imiterite (Ag2HgS2) (P21/c): calculated and measured properties

Volume. Experiment gives 20.34 Å³/atom (diffraction). Calculations give 21.06 Å³/atom with HSE, 20.79 Å³/atom with PET-MAD-S 1.6 (machine-learned potential), 19.81 Å³/atom with PET-OMAD-S (machine-learned potential), 20.24 Å³/atom with r2SCAN+rVV10, 20.4 Å³/atom with r2SCAN+D3(BJ)-ATM, 20.37 Å³/atom with r2SCAN+D4, 21.31 Å³/atom with GGA-PBE, 19.26 Å³/atom with SOGGA, 20.75 Å³/atom with r²SCAN, 20.57 Å³/atom with rev-vdW-DF2, 20.21 Å³/atom with PET-MAD-S 1.6+D3(BJ) (machine-learned potential), 22.88 Å³/atom with vdW-DF and 19.69 Å³/atom with GGA-PBEsol.

Density. Measurements give 7.846 g/cm³ (imiterite, calculated from cell, X-ray). Calculations give 7.577 g/cm³ with HSE, 7.83 g/cm³ with r2SCAN+D4, 8.1 g/cm³ with GGA-PBEsol, 7.76 g/cm³ with rev-vdW-DF2, 7.49 g/cm³ with GGA-PBE, 7.88 g/cm³ with r2SCAN+rVV10 and 7.69 g/cm³ with r²SCAN.